Computed values

Crystal	Space group	System	Method	Result	observed
InCrO4Cl	P4/n, no. 85	-	HSE06	theoretical energy band gap 3.53 eV	-
alpha-In(IO3)3	-	-	HSE06+D3	total magnetic moment per atom 0.00 μ_B/atom	-
antiperovskite Yb3SnO	Pm-3m	-	r2SCAN+rVV10	theoretical density 10.26 g/cm³; formation energy ΔEcp relative to the most competing phases -70 meV per atom; cohesive energy per atom 4.44 eV atom⁻¹; DOS at EF 0.44 per eV per atom	-
ThCu2As2	P-3m1	-	r2SCAN+rVV10	theoretical density 8.64 g/cm³; formation energy ΔEcp relative to the most competing phases 5 meV per atom; cohesive energy per atom 4.90 eV atom⁻¹	-
CrIr	Pmma, no. 51	-	PBE	total magnetic moment per atom 0.00 μ_B/atom	-
H2N-Si-NH-Si-F dimer configuration	-	-	r2SCAN ΔSCF with a full core hole	Si 2p chemical shift for the right-hand atom 1.63 eV	-
BaSm2PdO5	P4/mbm	-	r2SCAN	theoretical density 7.92 g/cm³; formation energy ΔEcp relative to the most competing phases -33 meV per atom	-
Si: silicon with 1 C, 2 O and 2 H added, structure f8aeed	-	-	r2SCAN	E − E_start -8.85 eV	-
Ba3HfTi2O9	Cm	-	r2SCAN	theoretical density 6.87 g/cm³; formation energy ΔEcp relative to the most competing phases 7 meV per atom; cohesive energy per atom 6.64 eV atom⁻¹	-
SrTe3O8	P42/m, no. 84	-	r2SCAN	theoretical density 6.21 g/cm³; formation energy ΔEcp relative to the most competing phases -26 meV per atom; cohesive energy per atom 4.15 eV atom⁻¹	-
La2LuScO6	C2/m	(11-2) surface	r2SCAN	ionization energy 5.72 eV	-
Pa2N2Te	P-3m1, no. 164	(01-12) surface	r2SCAN+rVV10	surface energy γ 1.29 J/m2	-
TlZn2Ga3S8	P-4, no. 81	(120) surface	band alignment in G0W0 (on r2SCAN's bands)	ionization energy (G0W0) 7.68 eV; depth of the G0W0 conduction band minimum below the vacuum level at the most stable surface 4.64 eV	-
SrNi4Ga2	P42/mnm, no. 136	-	r2SCAN	mean atomic volume 14.8 A^3/atom	-
CsCl-type FeSi	-	-	PBE	theoretical density 6.64 g/cm³; formation energy ΔEcp relative to the most competing phases 27 meV per atom; cohesive energy per atom 5.22 eV atom⁻¹; DOS at EF 0.18 per eV per atom	FeSi (cubic, P213): density 6.1 g/cm³ (298 K)
CrB-type NiB	-	(110) surface, without spin polarization	PBE	surface energy γ 1.85 J/m2	-
SmCo2Si2	I4/mmm, no. 139	-	r2SCAN	ΔHf -0.73 eV atom⁻¹	-
LaYTe3	Pnma, no. 62	-	r2SCAN+rVV10	total magnetic moment per atom 0.00 μ_B/atom	-
ZnWO4	P2/c, no. 13	-	r2SCAN+D4	mean atomic volume 10.9 A^3/atom	volume 11.03 Å³/atom (diffraction)
LiMgRuGe	F-43m, no. 216	-	r2SCAN	total magnetic moment per atom 0.00 μ_B/atom	-
HgTi(AsO4)2	C2/m, no. 12	-	r2SCAN+rVV10, averaged at 300 K	average hole effective mass 2.23 m0	-
SrCu5	Cmcm	-	r2SCAN	mean atomic volume 16.2 A^3/atom	SrCu5 (P6/mmm): volume 16.21 Å³/atom (diffraction)
Zr3TiAs4	Pm-3m, no. 221	-	r2SCAN+rVV10	total magnetic moment per atom 0.00 μ_B/atom	-
K2ZnI4	P21/m	-	HSE06	theoretical energy band gap 4.19 eV	-